| Formula | Space group | Case | Theory | Atomic volume [A^3/atom] | experimental value |
|---|---|---|---|---|---|
| TiTaC2 | P4/mmm | -1% uniaxial strain along [100] | MACE-MPA-0 (machine-learned potential) | 10.6 | - |
| Sn2Ge2Se3Te | P4/mmm | under an applied pressure of 0.5 GPa | WC | 25.0 | - |
| NaO | P63/mmc | - | r²SCAN | 15.8 | NaO (P-62m): volume = 12.40 Å³/atom (diffraction) |
| NbRe3 | Cmmm | - | SevenNet-l3i5 (machine-learned potential) | 15.7 | - |
| Ge-IV | - | - | PET-OMat-S (machine-learned potential) | 21.8 | Ge (Fd-3m): volume = 22.63 Å³/atom (298 K, diffraction) |
| 2H-Si0.5Ge0.5 | - | - | PET-MAD-S 1.6 (machine-learned potential) | 21.4 | - |
| V4FeSi | P4/mcc | - | PBE | 13.2 | - |
| Au3Ge | Fm-3m | under an applied pressure of 10 GPa | r²SCAN | 16.7 | - |